At the DFT (PBEsol) level, Ti5Mo3 [Cmmm] (remark: without LO-TO splitting) shows a highest optical phonon frequency at Γ of 286 cm-1.
According to HSE06 hybrid DFT, InAl3N2As2 [P3m1, #156] (remark: doubtful: it includes the strain energy of another functional's geometry) has a formation energy from the elements of -0.35 eV per atom.
According to r2SCAN meta-GGA, WPt [Amm2, #38] (remark: without LO-TO splitting) has a highest optical phonon frequency at Γ of 189 cm-1.
According to r2SCAN meta-GGA, RbCdClBr2 [P21/m] (+1.5% biaxial strain in the (001) plane, other dimensions held) has an ε(0) of 8.7.
According to DFT (PBEsol), AlVO4 [P2/c, #13] has a frequency of the lowest Γ-point optical mode (negative values denote imaginary frequencies) of 128.9 cm-1, a one-third of the trace of the high-frequency dielectric tensor of 6.958 and a directionally averaged long-wavelength refractive index of 2.638.
At the HSE12 level, CsNbO3 [R3m, #160] (remark: doubtful) shows a hole effective mass m_h* harmonically averaged over directions of 3.067 m_e.
According to HSEsol, TaAl [P21/m] has an average DOS within approximately ±0.2 eV of the Fermi level of 0.349 states/eV per atom and a mean Fermi speed of 5.431 10⁵ m/s.
At the HSE06 hybrid DFT level, YScGa2 [Amm2, #38] shows a calculated VBM–CBM gap of 0.00 eV.
At the MVS level, RbKS5 [Cm] shows a calculated VBM–CBM gap of 2.02 eV.
According to r2SCAN+SOC, Ti3Mo3Ge2Si [P-62m, #189] has an average DOS within approximately ±0.2 eV of the Fermi level of 0.746 states/eV per atom.
At the HSE06 hybrid DFT level, Y3Fe2Mg [P4/mmm, #123] (remark: doubtful: it relaxed to a cell whose proportions differ from the given one's by over 8%) shows a calculated VBM–CBM gap of 0.00 eV.
At the LDA (VWN) level, ThOHBr [R-3m, #166] (constrained to the ThOHCl lattice) shows a calculated VBM–CBM gap of 2.86 eV.
According to evGW@r2SCAN, In2Al2N3As [C2] has a calculated E_g^dir of 0.857 eV.
According to HSE06 hybrid DFT, In10PN [P2/m, #10] (constrained to the Y10PN lattice) has an average DOS within approximately ±0.4 eV of the Fermi level of 0.406 states/eV per atom.
According to DFT (PBEsol), LiSnNO [R3m, #160] has a hole effective mass m_h* harmonically averaged over directions of 0.728 m_e, a VRH shear modulus G of 41.19 GPa, a Young's modulus E in the Hill approximation of 106.4 GPa, a C11 of 204.8 GPa and a C12 of 74.68 GPa.
According to MACE-MPA-0 (machine-learned potential), TlTeS [P1, #1] (+1.5% isotropic strain within the (001) plane) has a mean atomic volume of 33.7 Å3/atom.
According to r2SCAN meta-GGA, V2CAl [R-3m, #166] (constrained to the V2CSn lattice) has a basal-plane resistivity scaling figure of merit (ρ_0λ) of 10.08 10⁻¹⁶ Ω m² and a ρλ figure of merit for c-axis transport of 11.66 10⁻¹⁶ Ω m².
According to rVV10, ZrTi2SSe5 [P3m1] has a C33 of 44.31 GPa, a C44 of 12.27 GPa and an isotropic Poisson ratio (VRH) of 0.243.
According to DFT (PBEsol), cubic perovskite CsVF3 has a VRH shear modulus G of 39.88 GPa, a Young's modulus E in the Hill approximation of 102.0 GPa, a max. atomic spin moment m_s of 2.526 μ_B, an isotropic Poisson ratio (VRH) of 0.279, a longitudinal wave speed c_L in a polycrystal of 4.965 km/s and a polycrystalline shear wave velocity of 2.749 km/s.
At the SCAN level, In2GeO [I-42d] shows an average DOS within approximately ±0.2 eV of the Fermi level of 0.098 states/eV per atom.
At the DFT (PBEsol) level, CoAgInSe3 [Cm, #8] (remark: not the ground state) shows a mean atomic volume of 24.1 Å3/atom.
At the HSE12s level, Sr3PdAs4 [Immm, #71] shows a mean atomic volume of 27.2 Å3/atom.
At the B1WC level, RbLiZnO2 [P3m1] (on the lattice of KLiZnO2) shows a calculated VBM–CBM gap of 3.47 eV.
According to DFT (PBEsol), Ti2CoGa3 [P4/mmm, #123] has a net magnetization of 0.07 μB/atom.
At the DFT-LDA level, TiCu2Al [P4/mmm, #123] shows a mean atomic volume of 13.1 Å3/atom. Experimentally, TiCu2Al (Fm-3m) has a volume of 13.66 Å³/atom (diffraction).
At the r2SCAN+D4 level, ZnAlInO4 [Imma, #74] shows an electron effective mass of 0.28 m_e.
At the DFT (PBEsol) level, YIrP2 [I-4m2, #119] shows an average DOS within approximately ±0.2 eV of the Fermi level of 0.450 states/eV per atom, a mean Fermi speed of 4.535 10⁵ m/s, a VRH shear modulus G of 67.27 GPa, a Young's modulus E in the Hill approximation of 175.0 GPa, a C11 of 192.0 GPa and a C12 of 103.9 GPa.
According to SCAN, 1T-NbTe2 (uniaxial ε_[1-100] = -1.5%, ε_⊥ = 0) has an average DOS within approximately ±0.2 eV of the Fermi level of 0.630 states/eV per atom and a mean Fermi speed of 4.630 10⁵ m/s.
At the r2SCAN meta-GGA level, ScMnCuPt [F-43m, #216] shows a frequency of the lowest Γ-point optical mode (negative values denote imaginary frequencies) of 93.26 cm-1.
According to WC, Cd2RuZn3 [R-3m, #166] has an average DOS within approximately ±0.4 eV of the Fermi level of 0.397 states/eV per atom.
According to DFT (PBEsol), AuNi [Pm-3m, #221] has a mean atomic volume of 13.6 Å3/atom.
According to DFT (PBEsol), LaGa2Si2 [P-3m1, #164] has a room-temperature resistivity of 35.0 μΩ·cm.